DFT results

Formula, Symmetry, Case, Theory, Result, experiment
B1 Sc3 Sn1, "Pm-3m, No. 221", -, GGA-PBEsol, net moment 0.00 μB/atom, -
Bi4 O7, "P-1, No. 2", -, HSE, calculated band gap 2.17 eV, "band gap = 1.82 eV (powder, UV-vis diffuse reflectance)"
Ba1 Ga3 Mg5, "Cmcm, No. 63", (130) facet, r²SCAN, surface energy 0.74 J/m2, -
Pr2MgGeO6, R-3, -, HSE, energy of formation -2.88 eV/atom, -
LuMoO4, C2/c, (010) surface, r²SCAN, ionization energy 4.68 eV, -
Cs2 Te3, "Cmc21, No. 36", -, G0W0 with spin-orbit coupling, calculated band gap 1.36 eV, -
B1 Li1 S3, "P21/c, No. 14", -, r2SCAN+rVV10, energy of formation -0.69 eV/atom, -
beta-Mg3As2, P-3m1, -, HSE, calculated least direct gap 1.75 eV, "Mg3As2 (cubic, Ia-3): band gap = 2.6 eV"
Ag1 K1 Te3 Zr1, "Cmcm, No. 63", -, HSE, calculated least direct gap 0.21 eV, -
Bi2 S3, "R-3m, No. 166", -, r2SCAN+D4, density 6.47 g/cm³; energy above competing phases 32 meV/atom, "Bi2 S3 (orthorhombic, Pnma): density = 6.78 g/cm³ (298 K)"
Si2 Sn1 Te6, "C2/c, No. 15", "temperature: 300, bands: hse06, carriers: holes, doping: 19", "strained cells' levels (r2SCAN, without spin-orbit coupling)", holes' deformation potential 2.0 eV, -
Ca2ZnSe3, Cc, -, Boltzmann equation in r2SCAN+rVV10, "share of the lattice thermal conductivity that is tunnelling between modes at 300 K by the Boltzmann equation in r2SCAN 10.91 %; ratio of the best direction's lattice thermal conductivity to the worst's at 300 K by the Boltzmann equation in r2SCAN 1.41; lattice thermal conductivity in r2SCAN with dispersion forces at 300 K in the worst direction 1.50 W/(m K); mean width of the phonons, as a share of their frequency, at 300 K by the Boltzmann equation in r2SCAN 1.96 %; mean lattice thermal conductivity at 300 K by the Boltzmann equation in r2SCAN 1.80 W/(m K)", -
C1 In1 V2, "P63/mmc, No. 194", (0001) facet, r²SCAN, work function 4.41 eV, -
K1 S2 Sb1, "C2/c, No. 15", -, "an independent-particle absorption spectrum (r2SCAN, shifted to HSE06's gap)", calculated height of the onset of absorption above the band gap 0.21 eV; birefringence at 589 nm 0.698; refractive index at 589 nm 2.74, -
Cu2 Te1, "C2/m, No. 12", -, Boltzmann equation in r2SCAN+rVV10, "share of the lattice thermal conductivity that is tunnelling between modes at 300 K by the Boltzmann equation in r2SCAN 11.28 %; mean width of the phonons, as a share of their frequency, in r2SCAN with dispersion forces at 300 K 5.7 %", -
C1 Mo2, "P-31m, No. 162", -, anisotropic Eliashberg theory in r2SCAN, superconducting temperature by anisotropic Eliashberg theory in r2SCAN 15.4 K, C1 Mo2 (phase not stated): superconducting temperature = 2.78 K (possibly carbon-deficient)
Ba1 Ga2 O4, "P63, No. 173", (10-10) facet, r²SCAN, surface energy 1.35 J/m2, -
Cu3 Fe1 Na4 O8, "R-3m, No. 166", -, r²SCAN, density 4.76 g/cm³; energy above competing phases 53 meV/atom; cohesive energy 3.98 eV/atom, -
CaAl4O7, C2/c, "temperature: 300, mass of: Ca, mass: 137.0", "Boltzmann equation in the hybrid HSE06, with Ca's mass set to 137", "share of the lattice thermal conductivity that is tunnelling between modes at 300 K by the Boltzmann equation in HSE06, with one element's mass changed 7.96 %; share of the heat-carrying phonons' scattering that is by four-phonon collisions at 300 K by the Boltzmann equation in HSE06, with one element's mass changed 5.8 %; free path beyond which half of the heat is carried at 300 K by the Boltzmann equation in HSE06, with one element's mass changed 35.3 nm; lattice thermal conductivity along a at 300 K by the Boltzmann equation in HSE06, with one element's mass changed 6.27 W/(m K); lattice thermal conductivity along b at 300 K by the Boltzmann equation in HSE06, with one element's mass changed 6.54 W/(m K); lattice thermal conductivity along c at 300 K by the Boltzmann equation in HSE06, with one element's mass changed 8.95 W/(m K)", -
K2 O3 Pb2, "I213, No. 199", -, r²SCAN, lattice thermal conductivity in its best direction at 300 K by the Boltzmann equation in r2SCAN 1.12 W/(m K), -
Ga1 O3 Si1, "P21, No. 4", temperature: 300, HSE, lattice thermal conductivity along c at 300 K by the Boltzmann equation in HSE06 3.06 W/(m K), -
In2 Mg3 Se6, "R-3m, No. 166", "temperature: 600, bands: hse06, carriers: electrons, doping: 19", phonons at Γ and the response to a field (r2SCAN+rVV10), "static permittivity, as AMSET was given it 12.8; polar phonon's effective energy 28 meV", -
NaPb4S5, I4/m, (310) surface, r2SCAN+rVV10, work function 4.89 eV, -
Cu3MgV4O14, P1, -, "r2SCAN+U, at 300 K with vibrations", volume at 300 K with vibrations by r2SCAN+U 13.41 Å³ per atom, -
B1 Rb1 S2, "R-3c, No. 167", -, r2SCAN+rVV10, bulk modulus 19 GPa, -
Ba2RhAu, P63/mmc, -, r2SCAN+rVV10, energy of formation -0.39 eV/atom, -
Ag1 Br6 K2 Rh1, "P-3m1, No. 164", -, DD-r2SCANH with spin-orbit coupling, calculated band gap 3.30 eV, -
Al1 Hf1 Zn1, "Imma, No. 74", -, GGA-PBEsol, volume 16.3 Å³/atom, -
Cu1 Li2 Sn2, "I41/amd, No. 141", -, r2SCAN+rVV10, redness a* less yellowness b* 13, -
Ag2 Ge1 Mg1 Se4, "I-4, No. 82", -, "derived from AMSET without the carriers' screening of phonons (r2SCAN's bands fitted to HSE06's, with spin-orbit coupling), and from the phonons' Boltzmann equation (r2SCAN)", peak figure of merit with electrons at 600 K for the lattice scaled from 300 K 0.66, -
Ag1 Cu1 Si1 Te4 Zn1, "I-4, No. 82", -, r2SCAN+rVV10, shear modulus 21 GPa; Young's modulus 57 GPa, -
F4 Mg1 Tl2, "I4/mmm, No. 139", -, r²SCAN, density 7.40 g/cm³; energy above competing phases -6 meV/atom; cohesive energy 4.08 eV/atom, -